Relaxed structures from a DFT study of interstitial N in SrBi2Ta2O9 (Cmc21)

They can include metastable forms and reference structures, such as a clean host or a free molecule. Learned potentials proposed many of the starting structures, and made any amorphous part.

A periodic cell (Bi16NO72Sr8Ta16, charge +2, atomic moments summing to 0.8 μB), relaxed in r2SCAN with forces of up to 0.36 eV/Å left:
113
Lattice="0 0 -11.1166 0 11.1055 -5.5583 12.5713 -2.7764 0" pbc="T T T"
O 10.527 8.403 -15.502
O 1.702 8.349 -15.408
O 6.257 8.412 -15.111
O 0.001 6.662 -14.094
O 3.959 7.296 -14.059
Ta 10.559 4.167 -14.043
O 8.655 4.551 -13.981
Ta 2.12 6.945 -13.998
Sr 0.019 9.744 -13.995
Bi 7.526 6.889 -13.655
Bi 5.008 4.031 -13.553
Bi 5.026 9.595 -13.605
O 10.447 2.704 -12.728
O 2.09 5.474 -12.707
O 10.513 8.247 -12.73
O 1.694 2.725 -12.617
O 10.956 5.476 -12.621
O 1.675 8.268 -12.622
O 6.307 2.701 -12.367
O 6.387 5.418 -12.388
O 6.288 8.265 -12.375
Bi 8.019 4.145 -11.713
O 8.673 6.456 -11.546
O 8.602 0.988 -11.361
O 12.53 1.608 -11.268
O 3.949 3.783 -11.282
Ta 10.481 6.912 -11.257
Ta 10.462 1.348 -11.229
Sr 0.003 1.375 -11.199
Ta 2.102 4.139 -11.216
Sr 0.011 6.898 -11.227
O 3.931 9.159 -11.244
Ta 2.076 9.678 -11.214
O 0.012 9.933 -11.245
Bi 7.53 -1.203 -10.751
Bi 5.055 7.272 -10.793
Bi 5.015 1.631 -10.74
O 10.331 2.853 -9.956
O 10.407 8.373 -9.961
O 2.089 0.035 -9.92
O 2.048 5.604 -9.921
O 10.841 0.042 -9.826
O 1.703 2.795 -9.845
O 10.786 5.571 -9.839
O 1.655 8.323 -9.824
O 6.224 0.027 -9.551
N 7.693 4.823 -9.522
O 6.318 8.439 -9.523
O 6.285 2.711 -9.428
O 6.617 5.549 -9.27
O 8.594 -1.108 -8.559
O 0.013 1.165 -8.484
O 3.926 1.82 -8.481
O 12.466 3.89 -8.487
Ta 10.569 4.135 -8.451
Ta 2.168 6.952 -8.451
O 3.985 7.279 -8.548
Ta 10.444 -1.376 -8.441
Ta 2.083 1.388 -8.428
Sr 0.011 4.117 -8.42
O 8.465 4.639 -8.421
Sr 12.557 6.948 -8.431
Bi 7.454 1.284 -8.061
Bi 5.016 3.954 -7.957
Bi 4.996 9.621 -7.971
Bi 7.608 7.012 -7.7
O 10.339 2.685 -7.182
O 2.074 5.479 -7.173
O 10.413 8.233 -7.186
O 2.153 -0.109 -7.143
O 10.824 -0.052 -7.052
O 10.763 5.477 -7.05
O 1.688 8.261 -7.079
O 1.679 2.711 -7.047
O 6.22 -0.049 -6.8
O 6.334 2.757 -6.719
O 6.251 5.576 -6.652
O 6.229 8.324 -6.702
O 3.93 3.777 -5.81
O 12.549 7.153 -5.77
O 3.936 9.357 -5.786
Sr 12.549 -1.402 -5.655
Ta 10.422 1.363 -5.667
O 12.553 1.63 -5.746
Ta 2.07 4.147 -5.67
O 8.595 6.675 -5.655
Sr 0.019 6.923 -5.652
Ta 10.494 6.949 -5.657
Ta 2.1 9.698 -5.671
O 8.587 0.984 -5.636
Bi 7.544 -1.138 -5.243
Bi 4.984 1.602 -5.184
Bi 7.477 4.348 -5.212
Bi 4.97 7.076 -5.189
O 2.138 0.028 -4.369
O 10.458 2.851 -4.403
O 2.127 5.601 -4.375
O 10.87 0.032 -4.284
O 1.688 2.8 -4.29
O 10.87 5.595 -4.284
O 6.227 0.089 -4.007
O 6.253 2.907 -3.993
O 6.221 5.648 -3.956
O 12.55 -1.649 -2.964
O 8.602 -0.992 -2.999
O 3.942 1.771 -2.996
Ta 10.467 -1.382 -2.909
Ta 2.095 1.397 -2.888
Sr -0.001 4.143 -2.871
Bi 7.56 1.126 -2.486
O 2.092 -0.074 -1.603
O 10.853 -0.074 -1.501
O 6.261 -0.08 -1.247

A periodic cell (Bi16NO72Sr8Ta16, charge +4, atomic moments summing to 0.8 μB), relaxed in r2SCAN with forces of up to 0.39 eV/Å left:
113
Lattice="0 0 -11.1166 0 11.1055 -5.5583 12.5713 -2.7764 0" pbc="T T T"
O 10.473 8.404 -15.504
O 1.71 8.35 -15.413
O 6.236 8.539 -15.099
O 12.558 3.902 -14.097
Ta 10.588 4.168 -14.048
Ta 2.128 6.965 -13.991
O 3.964 7.353 -14.048
Sr 0.01 9.754 -14.011
O 8.624 4.514 -13.913
Bi 7.477 6.989 -13.726
Bi 4.968 4.02 -13.536
Bi 4.957 9.608 -13.518
O 10.436 2.715 -12.726
O 2.091 5.492 -12.712
O 10.516 8.249 -12.737
O 1.671 2.725 -12.62
O 10.918 5.476 -12.611
O 1.655 8.281 -12.631
O 6.358 5.478 -12.468
O 6.252 8.259 -12.379
O 6.343 2.722 -12.326
Bi 8.038 4.318 -11.803
O 8.639 6.511 -11.528
O 8.624 0.976 -11.425
O 3.954 3.774 -11.375
O 12.541 1.617 -11.279
Ta 10.469 6.932 -11.251
O 3.93 9.151 -11.31
Sr 0.01 1.365 -11.194
Ta 10.485 1.355 -11.237
Ta 2.113 4.138 -11.228
Sr 0.019 6.907 -11.224
Ta 2.057 9.691 -11.215
O 0.007 9.925 -11.223
Bi 5.04 1.463 -11.005
Bi 5.018 7.232 -10.85
Bi 7.58 -1.084 -10.702
O 10.355 2.838 -9.959
O 10.39 8.384 -9.967
O 2.099 0.039 -9.925
O 1.732 2.797 -9.851
O 2.071 5.599 -9.922
O 10.844 0.039 -9.839
O 10.724 5.562 -9.835
O 1.681 8.325 -9.826
O 6.308 0.316 -9.611
O 6.323 8.337 -9.546
O 6.665 5.411 -9.415
O 6.672 3.177 -9.305
N 7.386 4.295 -9.284
O 8.604 -1.008 -8.537
O 0.011 1.178 -8.5
O 3.988 1.826 -8.53
O 12.47 3.897 -8.486
Ta 10.582 4.115 -8.458
Ta 2.182 6.95 -8.455
O 4.001 7.282 -8.54
Ta 10.486 -1.367 -8.441
Ta 2.144 1.406 -8.444
Sr 0.033 4.111 -8.44
O 8.371 4.357 -8.377
Sr 12.544 6.933 -8.426
Bi 4.999 9.56 -7.999
Bi 7.582 1.193 -7.839
Bi 4.831 3.955 -7.754
Bi 7.59 6.954 -7.76
O 10.372 2.66 -7.184
O 2.109 5.469 -7.173
O 10.412 8.227 -7.195
O 2.159 -0.099 -7.148
O 10.852 -0.05 -7.051
O 1.724 2.719 -7.057
O 10.703 5.466 -7.066
O 1.699 8.255 -7.078
O 6.246 -0.11 -6.746
O 6.259 2.698 -6.685
O 6.223 5.521 -6.743
O 6.28 8.323 -6.741
O 3.93 3.796 -5.753
O 12.526 7.12 -5.751
O 3.943 9.401 -5.812
Sr 12.568 -1.407 -5.665
O 8.594 0.959 -5.694
Ta 10.452 1.36 -5.659
O 12.565 1.636 -5.737
O 8.56 6.662 -5.699
Sr 0.001 6.955 -5.658
Ta 10.451 6.955 -5.666
Ta 2.085 9.699 -5.674
Ta 2.029 4.165 -5.645
Bi 7.569 -1.244 -5.184
Bi 7.442 4.356 -5.225
Bi 4.98 7.187 -5.191
Bi 5.004 1.539 -5.123
O 2.174 0.033 -4.37
O 10.436 2.844 -4.4
O 2.118 5.615 -4.368
O 10.873 0.037 -4.285
O 1.703 2.8 -4.283
O 10.804 5.593 -4.285
O 6.256 0.032 -3.989
O 6.262 2.892 -3.96
O 6.236 5.724 -4.022
O 12.547 -1.663 -2.989
O 8.601 -0.992 -2.989
Ta 10.485 -1.381 -2.899
Ta 2.087 1.393 -2.878
O 3.951 1.756 -2.886
Sr 0.006 4.149 -2.855
Bi 7.592 1.122 -2.496
O 2.048 -0.073 -1.596
O 10.877 -0.076 -1.51
O 6.194 -0.023 -1.235

A periodic cell (Bi16NO72Sr8Ta16, charge +3), relaxed in r2SCAN with forces of up to 0.93 eV/Å left:
113
Lattice="0 0 -11.1166 0 11.1055 -5.5583 12.5713 -2.7764 0" pbc="T T T"
O 10.435 8.417 -15.536
O 1.723 8.407 -15.395
O 6.268 8.483 -14.974
O 12.567 3.942 -14.09
O 3.955 7.346 -14.065
Ta 10.515 4.193 -13.978
O 8.621 4.597 -14.021
Ta 2.099 6.965 -13.991
Sr 12.557 6.971 -13.958
Bi 5.002 3.951 -13.616
Bi 4.959 9.83 -13.63
Bi 7.67 6.538 -13.531
O 10.393 8.252 -12.754
O 10.447 2.697 -12.741
O 2.104 5.478 -12.745
O 1.741 2.707 -12.607
O 10.902 5.513 -12.619
O 1.681 8.275 -12.605
O 6.244 2.719 -12.302
O 6.209 5.461 -12.343
O 6.596 8.407 -11.991
O 3.97 9.479 -11.483
O 8.636 6.432 -11.375
O 8.582 0.995 -11.279
O 0 4.414 -11.3
O 12.523 7.195 -11.269
Sr 12.537 -1.4 -11.201
Ta 10.426 1.382 -11.215
O 3.943 3.986 -11.207
Ta 1.985 4.109 -11.244
Sr -0.001 6.961 -11.183
Ta 10.472 6.956 -11.221
Ta 2.143 9.695 -11.246
N 6.151 7.96 -10.887
Bi 4.984 1.578 -10.764
Bi 4.464 6.266 -10.772
Bi 7.559 -1.235 -10.672
Bi 7.494 4.305 -10.742
O 2.077 0.103 -9.969
O 10.446 2.871 -9.961
O 2.08 5.634 -9.982
O 10.385 8.429 -9.957
O 6.598 8.478 -9.858
O 10.879 0.073 -9.848
O 1.701 2.818 -9.829
O 10.849 5.616 -9.83
O 1.754 8.404 -9.841
O 6.217 0.113 -9.579
O 6.102 5.506 -9.563
O 6.278 2.8 -9.506
O 3.963 7.163 -8.695
O 8.614 -0.942 -8.631
O 12.527 -1.6 -8.515
O 3.949 1.641 -8.48
Ta 10.458 4.215 -8.464
O 8.586 4.544 -8.507
O 0.022 6.735 -8.538
Sr 0.007 9.735 -8.46
Ta 10.464 -1.358 -8.448
Ta 2.073 1.409 -8.416
Sr 12.561 1.417 -8.42
Ta 2.078 6.956 -8.43
Bi 7.541 1.323 -8.087
Bi 4.977 3.935 -7.913
Bi 7.54 6.671 -7.846
Bi 4.945 9.556 -7.739
O 2.014 -0.092 -7.207
O 10.521 2.725 -7.204
O 2.107 5.461 -7.18
O 10.452 8.263 -7.186
O 10.871 5.515 -7.066
O 1.768 8.277 -7.057
O 10.801 -0.037 -7.048
O 1.699 2.737 -7.046
O 6.35 -0.074 -6.87
O 6.277 8.21 -6.76
O 6.31 2.669 -6.738
O 6.251 5.374 -6.742
O 8.617 1.248 -5.769
O 8.595 6.565 -5.848
O 3.958 9.437 -5.791
O 0.001 9.95 -5.764
Ta 10.551 1.462 -5.676
O 12.565 1.649 -5.718
O 3.964 3.767 -5.719
Ta 2.132 4.167 -5.651
Ta 10.458 6.934 -5.674
Ta 2.041 9.746 -5.654
Sr 12.555 -1.388 -5.649
Sr 0.01 6.97 -5.647
Bi 7.955 -0.783 -5.246
Bi 5.035 1.473 -5.181
Bi 7.509 4.21 -5.243
Bi 5.026 7.108 -5.002
O 2.105 0.105 -4.432
O 10.475 2.906 -4.395
O 2.137 5.659 -4.404
O 10.806 0.07 -4.314
O 1.691 2.852 -4.267
O 10.838 5.631 -4.281
O 6.385 0.125 -4.062
O 6.283 2.85 -3.983
O 6.286 5.577 -3.984
O 12.549 -1.594 -2.974
O 8.63 -0.909 -2.98
O 3.964 1.738 -3.011
Ta 10.482 -1.361 -2.873
Ta 2.105 1.385 -2.933
Sr 12.553 1.4 -2.881
Bi 7.525 1.214 -2.362
O 2.1 -0.088 -1.657
O 10.869 -0.029 -1.491
O 6.194 -0.049 -1.188

A periodic cell (Bi16NO72Sr8Ta16, charge +2, atomic moments summing to 0.8 μB), relaxed in r2SCAN with forces of up to 0.61 eV/Å left:
113
Lattice="0 0 -11.1166 0 11.1055 -5.5583 12.5713 -2.7764 0" pbc="T T T"
O 10.456 8.378 -15.484
O 1.632 8.346 -15.376
O 6.275 8.418 -15.171
O 8.593 4.504 -14.109
O 3.934 7.482 -14.106
Ta 10.448 4.182 -13.98
O 0.04 6.694 -13.983
Ta 2.053 6.953 -13.966
Sr 12.561 6.963 -13.954
Bi 4.959 9.441 -13.66
Bi 4.951 4.062 -13.474
Bi 7.518 6.835 -13.55
O 10.411 2.712 -12.687
O 2.184 5.466 -12.713
O 10.378 8.25 -12.717
O 1.589 2.736 -12.558
O 10.857 5.501 -12.596
O 1.72 8.286 -12.577
O 6.279 2.723 -12.387
O 6.291 8.329 -12.393
O 6.245 5.529 -12.335
O 12.552 1.669 -11.297
O 3.925 3.753 -11.3
O 8.591 6.57 -11.307
O 12.559 7.19 -11.278
O 3.957 9.371 -11.32
Ta 10.512 1.375 -11.223
Ta 2.07 4.151 -11.19
Sr 12.56 4.18 -11.168
Ta 10.455 6.925 -11.206
Ta 2.096 9.718 -11.196
Sr 12.529 -1.436 -11.15
O 8.62 1.027 -11.058
Bi 7.516 -1.319 -10.944
Bi 5.003 1.538 -10.905
Bi 7.554 4.417 -10.847
Bi 5.015 7.188 -10.754
O 2.004 0.032 -9.886
O 10.462 2.807 -9.881
O 2.077 5.611 -9.919
O 10.457 8.392 -9.931
O 6.331 0.082 -9.751
O 10.918 0.056 -9.809
O 1.655 2.813 -9.817
O 10.843 5.584 -9.823
O 1.697 8.376 -9.815
O 6.324 2.832 -9.691
O 6.226 5.6 -9.559
O 6.327 8.427 -9.552
Bi 7.924 1.232 -8.821
O 8.621 -0.967 -8.726
O 3.95 1.758 -8.622
O 8.597 4.519 -8.573
O 3.953 7.302 -8.583
O 12.565 3.925 -8.459
O 12.512 -1.607 -8.425
Ta 10.471 -1.384 -8.432
Ta 2.122 1.411 -8.432
Sr 12.554 1.389 -8.366
Ta 10.449 4.16 -8.41
Sr 12.547 6.909 -8.395
Ta 2.098 6.951 -8.425
Bi 5.057 3.986 -8.141
Bi 7.539 6.675 -7.974
Bi 5.024 9.518 -8.028
O 2.172 5.466 -7.151
O 2.116 -0.05 -7.122
O 6.6 0.318 -7.055
O 6.598 2.569 -7.074
O 10.421 2.702 -7.095
O 10.362 8.248 -7.148
O 10.714 -0.038 -7.005
O 1.724 2.714 -7.045
O 10.826 5.491 -7.04
O 1.726 8.262 -7.025
O 6.252 5.358 -6.807
O 6.254 8.188 -6.791
N 6.097 1.461 -6.541
O 3.977 3.664 -5.803
Ta 2.107 4.156 -5.652
O 0.068 4.362 -5.704
O 8.585 6.471 -5.724
O 12.512 7.142 -5.744
O 3.933 9.332 -5.651
Sr 0.003 1.396 -5.645
Ta 10.408 1.361 -5.588
Sr 12.54 4.134 -5.637
Ta 10.456 6.91 -5.645
Ta 2.081 9.672 -5.618
O 8.622 1.046 -5.276
Bi 4.965 7.111 -5.226
Bi 7.588 -1.124 -5.12
Bi 7.516 4.379 -5.134
Bi 4.534 1.594 -4.874
O 2.195 5.618 -4.357
O 2.125 0.065 -4.307
O 10.592 2.845 -4.325
O 10.95 0.015 -4.244
O 1.782 2.786 -4.242
O 10.86 5.584 -4.247
O 6.123 0.064 -4.038
O 6.126 2.833 -3.984
O 6.232 5.673 -3.98
O 8.589 -1.025 -3.096
O 12.537 -1.661 -2.881
Ta 10.446 -1.39 -2.881
Sr 12.555 1.406 -2.868
Ta 1.992 1.384 -2.772
O 3.881 1.781 -2.676
Bi 7.404 1.313 -2.641
O 2.061 -0.097 -1.538
O 10.787 -0.062 -1.472
O 6.28 -0.095 -1.333

A periodic cell (Bi16NO72Sr8Ta16, charge +2, atomic moments summing to 0.8 μB), relaxed in r2SCAN with forces of up to 0.87 eV/Å left:
113
Lattice="0 0 -11.1166 0 11.1055 -5.5583 12.5713 -2.7764 0" pbc="T T T"
O 10.519 8.4 -15.474
O 1.735 8.383 -15.375
O 6.343 8.382 -15.113
O 8.655 4.58 -14.237
O 3.974 7.311 -14.13
Ta 10.48 4.185 -13.994
O 0.032 6.703 -14.026
Ta 2.12 6.945 -13.963
Sr 0.024 9.717 -13.946
Bi 7.518 6.774 -13.691
Bi 5.042 9.459 -13.557
O 10.431 2.726 -12.691
O 2.183 5.476 -12.67
O 10.432 8.237 -12.709
O 1.83 2.73 -12.569
O 6.011 3.075 -12.618
O 6.025 5.318 -12.601
O 10.868 5.49 -12.597
O 1.727 8.276 -12.582
O 6.311 8.142 -12.358
N 6.668 4.203 -12.273
O 8.609 6.461 -11.352
O 8.617 1.026 -11.347
O 12.544 1.624 -11.272
O 12.551 7.148 -11.258
O 3.979 9.28 -11.258
Sr 0.016 1.41 -11.179
Ta 10.489 1.394 -11.192
Ta 2.164 4.15 -11.155
Sr 0.013 6.932 -11.178
Ta 10.47 6.927 -11.214
Ta 2.132 9.688 -11.203
O 3.954 3.801 -10.862
Bi 7.552 -1.138 -10.769
Bi 4.97 1.664 -10.657
Bi 5.061 7.137 -10.676
Bi 8.025 4.361 -10.409
O 2.139 0.08 -9.946
O 10.419 2.848 -9.871
O 2.038 5.638 -9.898
O 10.422 8.4 -9.922
O 10.856 0.043 -9.805
O 1.634 2.807 -9.797
O 10.802 5.573 -9.802
O 1.717 8.372 -9.802
O 6.441 2.857 -9.596
O 6.248 0.088 -9.542
O 6.431 5.612 -9.547
O 6.34 8.446 -9.536
O 3.976 1.754 -8.651
O 8.616 -1.047 -8.533
O 0.015 6.7 -8.455
O 3.998 7.293 -8.549
Ta 10.467 -1.375 -8.42
O 0.037 1.139 -8.431
Ta 2.1 1.387 -8.444
Sr 0.013 4.159 -8.406
Ta 2.139 6.956 -8.421
Sr 0.034 9.729 -8.416
Ta 10.583 4.172 -8.325
Bi 5.174 4.081 -8.171
O 8.692 4.583 -8.221
Bi 7.57 1.18 -8.013
Bi 5.053 9.612 -7.988
Bi 7.63 6.832 -7.898
O 2.166 -0.094 -7.151
O 10.422 8.245 -7.164
O 10.512 2.673 -7.116
O 2.174 5.482 -7.127
O 10.875 -0.069 -7.026
O 1.822 2.71 -7.019
O 10.981 5.515 -6.992
O 1.731 8.271 -7.033
O 6.297 2.663 -6.893
O 6.317 -0.142 -6.788
O 6.294 5.506 -6.815
O 6.333 8.312 -6.765
O 3.991 9.349 -5.761
O 8.636 0.99 -5.703
Ta 2.069 4.146 -5.658
O 0.041 4.383 -5.741
O 8.663 6.549 -5.738
Ta 2.122 9.707 -5.653
O 0.042 10.004 -5.738
Ta 10.483 1.35 -5.621
Sr 0.025 1.359 -5.641
Sr 0.056 6.918 -5.58
Ta 10.529 6.938 -5.63
O 3.963 3.801 -5.475
Bi 5.082 1.454 -5.389
Bi 7.605 4.338 -5.313
Bi 5.02 7.194 -5.286
Bi 7.595 -1.237 -5.232
O 2.076 0.061 -4.375
O 10.935 0.025 -4.26
O 10.523 2.815 -4.348
O 2.114 5.595 -4.33
O 10.941 5.606 -4.262
O 1.656 2.825 -4.236
O 6.254 2.865 -4.189
O 6.314 0.09 -4.057
O 6.249 5.612 -4.115
Bi 4.659 4.005 -3.254
O 3.957 1.793 -3.134
O 8.644 -0.871 -2.98
Ta 10.516 -1.371 -2.853
O 0.004 1.15 -2.872
Ta 2.12 1.399 -2.883
Sr 0.021 4.184 -2.81
Bi 7.628 1.112 -2.517
O 2.189 -0.083 -1.62
O 10.861 -0.05 -1.467
O 6.292 -0.015 -1.274

A periodic cell (Bi16NO72Sr8Ta16, charge +1, atomic moments summing to 1.6 μB), relaxed in r2SCAN with forces of up to 0.72 eV/Å left:
113
Lattice="0 0 -11.1166 0 11.1055 -5.5583 12.5713 -2.7764 0" pbc="T T T"
O 10.445 8.411 -15.492
O 1.672 8.358 -15.403
O 6.314 8.483 -15.166
O 12.54 3.907 -14.153
N 4.011 7.553 -14.201
Ta 10.361 4.199 -14.002
O 8.548 4.537 -14.049
Ta 1.82 6.907 -14.012
Sr 12.547 7.004 -13.998
Bi 5.144 9.752 -13.552
Bi 5.062 4.012 -13.54
Bi 7.529 6.829 -13.544
O 4.064 6.608 -13.351
O 10.476 2.71 -12.736
O 1.853 5.447 -12.715
O 10.461 8.26 -12.734
O 1.687 2.711 -12.604
O 10.892 5.487 -12.632
O 1.685 8.255 -12.627
O 6.31 8.3 -12.373
O 6.321 2.705 -12.319
O 6.308 5.48 -12.334
O 3.932 3.844 -11.376
O 8.63 6.57 -11.353
O 8.606 1.03 -11.326
O 12.57 7.178 -11.303
O 3.958 9.375 -11.343
Sr 12.559 -1.392 -11.19
Ta 10.468 1.394 -11.212
O 12.525 1.595 -11.222
Ta 2.084 4.153 -11.219
Ta 10.482 6.939 -11.235
Ta 2.113 9.715 -11.231
Sr 12.549 4.146 -11.146
Bi 5.051 1.595 -10.757
Bi 7.561 4.374 -10.781
Bi 5.06 7.175 -10.751
Bi 7.593 -1.158 -10.749
O 2.12 0.067 -9.938
O 10.422 2.865 -9.941
O 2.11 5.625 -9.941
O 10.451 8.395 -9.947
O 10.828 0.05 -9.832
O 1.715 2.823 -9.837
O 10.859 5.605 -9.842
O 1.713 8.373 -9.85
O 6.299 2.914 -9.563
O 6.303 5.677 -9.561
O 6.338 8.465 -9.56
O 6.313 0.149 -9.532
O 12.57 -1.602 -8.518
O 8.612 -0.969 -8.512
O 3.961 1.785 -8.52
O 12.563 3.936 -8.513
O 8.611 4.571 -8.513
O 3.965 7.343 -8.523
Ta 10.462 -1.348 -8.433
Ta 2.109 1.411 -8.441
Sr 0.004 4.182 -8.426
Ta 10.463 4.199 -8.442
Ta 2.121 6.971 -8.445
Sr 0.004 9.739 -8.43
Bi 7.616 1.312 -7.95
Bi 5.037 4.016 -8.007
Bi 7.608 6.784 -8.039
Bi 5.067 9.622 -8.017
O 2.1 -0.075 -7.178
O 10.472 2.716 -7.167
O 2.112 5.491 -7.159
O 10.452 8.258 -7.169
O 10.859 5.523 -7.059
O 1.688 8.287 -7.064
O 10.888 -0.032 -7.049
O 1.7 2.737 -7.048
O 6.329 0.011 -6.755
O 6.331 2.762 -6.779
O 6.279 5.533 -6.805
O 6.362 8.291 -6.841
O 8.631 1.043 -5.781
O 3.964 3.786 -5.775
O 8.61 6.587 -5.782
O 3.947 9.342 -5.799
Ta 10.486 1.398 -5.658
Ta 2.121 4.162 -5.665
Sr 12.536 4.179 -5.717
O 0.01 4.438 -5.69
Ta 10.457 6.948 -5.658
O 12.558 7.18 -5.713
Ta 2.105 9.711 -5.669
Sr 0.006 1.383 -5.644
Bi 5.134 7.173 -5.395
Bi 7.598 -1.164 -5.159
Bi 5.047 1.61 -5.191
Bi 7.518 4.388 -5.226
O 2.099 0.068 -4.387
O 10.425 2.859 -4.372
O 2.194 5.63 -4.355
O 10.85 0.044 -4.291
O 1.713 2.831 -4.274
O 10.826 5.591 -4.272
O 6.284 0.115 -3.981
O 6.33 2.885 -4.003
O 6.26 5.698 -4.028
O 12.556 -1.609 -2.963
O 8.618 -0.994 -3.002
O 3.959 1.754 -2.986
Ta 10.473 -1.376 -2.883
Sr 12.525 1.329 -2.859
Ta 2.11 1.41 -2.885
Bi 7.561 1.243 -2.401
O 2.093 -0.08 -1.615
O 10.845 -0.051 -1.495
O 6.278 -0.056 -1.2

A periodic cell (Bi16NO72Sr8Ta16, charge +1, atomic moments summing to 1.5 μB), relaxed in r2SCAN with forces of up to 1.00 eV/Å left:
113
Lattice="0 0 -11.1166 0 11.1055 -5.5583 12.5713 -2.7764 0" pbc="T T T"
O 10.421 8.404 -15.493
O 1.712 8.373 -15.383
O 6.329 8.433 -15.112
O 12.558 3.934 -14.082
O 8.617 4.537 -14.109
O 3.957 7.297 -14.103
Ta 10.471 4.162 -13.991
Sr 12.522 6.871 -13.965
Ta 2.108 6.951 -13.994
Bi 5.059 4.046 -13.565
Bi 7.559 6.785 -13.51
Bi 5.063 9.566 -13.516
O 10.463 2.684 -12.725
O 2.088 5.455 -12.735
O 10.47 8.24 -12.735
O 1.686 2.714 -12.608
O 10.846 5.482 -12.599
O 1.687 8.241 -12.591
O 6.363 2.725 -12.388
O 6.273 5.488 -12.312
O 6.327 8.249 -12.308
O 3.954 3.788 -11.371
O 3.934 9.388 -11.376
Sr 12.539 -1.389 -11.258
O 8.611 1.026 -11.32
O 12.567 1.608 -11.256
O 8.604 6.567 -11.313
Ta 10.457 1.377 -11.21
Ta 2.109 4.148 -11.223
Sr 12.56 4.144 -11.178
Ta 10.464 6.93 -11.204
O 12.528 7.134 -11.21
Ta 2.079 9.691 -11.208
Bi 5.14 1.589 -10.96
Bi 7.523 -1.184 -10.774
Bi 5.054 7.131 -10.763
Bi 7.584 4.377 -10.747
O 2.199 0.066 -9.912
O 10.454 2.847 -9.933
O 2.128 5.614 -9.94
O 10.416 8.409 -9.943
O 10.829 0.028 -9.819
O 1.712 2.798 -9.829
O 10.828 5.591 -9.819
O 1.718 8.364 -9.825
O 6.259 0.141 -9.571
O 6.295 2.908 -9.593
O 6.304 8.44 -9.555
O 6.299 5.674 -9.529
O 12.54 -1.66 -8.589
O 3.984 1.916 -8.625
O 8.551 -1.029 -8.491
O 8.609 4.548 -8.515
O 0.004 6.708 -8.507
O 3.964 7.324 -8.515
Ta 10.368 -1.371 -8.436
Ta 1.828 1.342 -8.448
Sr 12.551 1.428 -8.43
Ta 10.46 4.185 -8.426
Ta 2.113 6.947 -8.431
Sr 0.003 9.715 -8.412
Bi 7.541 1.273 -7.987
Bi 5.139 4.197 -8.007
Bi 5.043 9.552 -8.004
Bi 7.606 6.845 -7.947
N 4.08 1.049 -7.717
O 1.846 -0.135 -7.163
O 10.463 2.681 -7.175
O 2.118 5.45 -7.178
O 10.471 8.244 -7.169
O 10.887 -0.087 -7.061
O 1.701 2.683 -7.06
O 10.88 5.497 -7.038
O 1.706 8.266 -7.036
O 6.32 -0.083 -6.768
O 6.29 2.724 -6.82
O 6.32 5.534 -6.767
O 6.335 8.299 -6.775
O 8.629 1.007 -5.772
O 3.959 3.777 -5.76
O 8.623 6.59 -5.781
O 3.965 9.329 -5.763
Ta 10.479 1.37 -5.667
Ta 2.114 4.146 -5.661
O 0.004 4.382 -5.743
Ta 10.481 6.934 -5.651
Ta 2.121 9.699 -5.659
O 0.008 9.972 -5.685
Sr 12.552 -1.421 -5.584
Sr 0.005 6.92 -5.634
Bi 7.565 -1.194 -5.208
Bi 5.066 1.617 -5.192
Bi 7.594 4.377 -5.153
Bi 5.04 7.157 -5.172
O 2.119 0.065 -4.384
O 10.456 2.832 -4.386
O 2.103 5.61 -4.386
O 10.861 0.039 -4.273
O 1.709 2.807 -4.279
O 10.843 5.587 -4.28
O 6.302 0.093 -3.986
O 6.351 2.898 -3.992
O 6.287 5.662 -3.981
O 12.563 -1.637 -2.95
Ta 10.466 -1.37 -2.876
O 8.613 -0.999 -2.94
Ta 2.121 1.405 -2.876
O 3.963 1.786 -2.938
Sr 0.005 4.172 -2.86
Bi 7.598 1.212 -2.481
O 2.11 -0.084 -1.6
O 10.863 -0.05 -1.488
O 6.274 -0.028 -1.229
